monoclinic Zn4Sb3PI4 (No. 8) by rev-vdW-DF2 -> volume 32.5 Å³ per atom
hexagonal CuZnAs (No. 186) by DFT (PBEsol) -> volume 17.5 Å³ per atom
monoclinic Cd3Zn2Te5 (No. 8) by HSE06 hybrid DFT -> volume 32.7 Å³ per atom
monoclinic Pb6Se3STe2 (No. 5) by HSE06 hybrid DFT -> volume 30.7 Å³ per atom
tetragonal CuAgB2Se4 (No. 82) by DFT (PBEsol) -> volume 17.7 Å³ per atom
AgCu8 (R-3) by SevenNet-l3i5 (machine-learned potential) -> volume 12.5 Å³ per atom
cubic Lu4Se3S (No. 221) by DFT (PBEsol) -> volume 20.7 Å³ per atom
monoclinic ZrTi2SnSe8 (No. 12) by r²SCAN+D3(BJ) -> volume 24.0 Å³ per atom
SbAsP6 (R3) by r2SCAN meta-GGA -> volume 22.0 Å³ per atom
hexagonal KZnP (No. 187) by r²SCAN+rVV10 -> volume 23.9 Å³ per atom; vs lab value: KZnP (P63/mmc): volume 24.48 Å³/atom (diffraction)
Ta4SeS (Imma) by rev-vdW-DF2 -> volume 18.2 Å³ per atom
Sb16Te5Se (P2/m) by rev-vdW-DF2 -> volume 31.4 Å³ per atom
orthorhombic In2Se (No. 63) by r2SCAN meta-GGA -> volume 26.8 Å³ per atom
tetragonal Co3Pt (No. 139) by MACE-MPA-0 (machine-learned potential) -> volume 12.3 Å³ per atom
Sr2Ir2Si (C2/c) by DFT (PBEsol) -> volume 21.7 Å³ per atom
tetragonal Cd4O2SeS (No. 82) by r2SCAN meta-GGA -> volume 21.1 Å³ per atom